ordered Cd0.5Mg0.5S [#31], +2.4% uniaxial strain along [001], other dimensions held | r²SCANh | calculated minimum direct energy gap: 2.990 eV
SnHg2ZnTe4 [#25] | HSE06 | enthalpy of formation: -0.26 eV atom⁻¹
ordered SrSe0.25S0.75 [#221] | PET-OMat-S (machine-learned potential) | polycrystalline transverse sound velocity: 2.842 km s⁻¹ | θD from the mean sound velocity: 305.5 K
RbFeSe2 [#15], -0.8% biaxial strain in the (010) plane | HSE12s | largest on-site spin moment: 3.872 μB [expt.: unstrained RbFeSe2 (C2/c): ordered moment 2.66 μB (powder, for Fe, neutron diffraction)]
NaYSeTe [I212121] | r²SCAN+D3(BJ)-ATM | ⟨ε∞⟩: 5.005 | isotropically averaged refractive index n(λ → ∞): 2.237
ZrTa2CN2 [#107] | PBEsol | bulk elastic modulus: 295 GPa
YPt5 [#216], on the lattice of YAu5 | optPBE-vdW | DOS within ~0.2 eV of EF: 1.086 states/eV per atom
YAu2Al [#225] | PBEsol | atomic volume: 19.1 Å3/atom
MoPt3Al2 [#123] | HSE06 | stiffness matrix element C33: 329.0 GPa | stiffness matrix element C44: 101.0 GPa | polycrystalline Poisson's ratio ν (Hill average): 0.321 | polycrystalline longitudinal elastic wave velocity vl: 5.117 km s⁻¹ | polycrystalline transverse sound velocity: 2.629 km s⁻¹ | θD from the mean sound velocity: 359.9 K
RhPt [#123] | WC | DOS within ~0.2 eV of EF: 1.780 states/eV per atom | mean magnitude of the group velocity on the Fermi surface: 3.887 10⁵ m/s
LaAl2GaN4 [Pmm2] | r2SCAN | softest optical mode frequency at q = 0 (negative if unstable): 108.2 1/cm | ⟨ε∞⟩: 6.143 | isotropically averaged refractive index n(λ → ∞): 2.478
GaAlAsSb [Pmm2] | OFR2 | calculated minimum direct energy gap: 0.511 eV
Rb5HBr3F [#8] | PBEsol | bulk elastic modulus: 13 GPa
Ir3Pt [#166] | r2SCAN | DOS within ~0.2 eV of EF: 1.026 states/eV per atom | mean magnitude of the group velocity on the Fermi surface: 5.479 10⁵ m/s
Ni3Zn3Ga [#166] | HSE06 | atomic volume: 13.2 Å3/atom
LuWO4 [Cmmm] | PBEsol | density: 9.411 g cm⁻³ | avg. NN distance rNN: 1.988 Å | unit-cell parameter a: 6.723 Å | cell length b: 6.842 Å | length of lattice vector c: 3.244 Å | Lu-site bond length averaged over the 6 nearest neighbours: 2.192 Å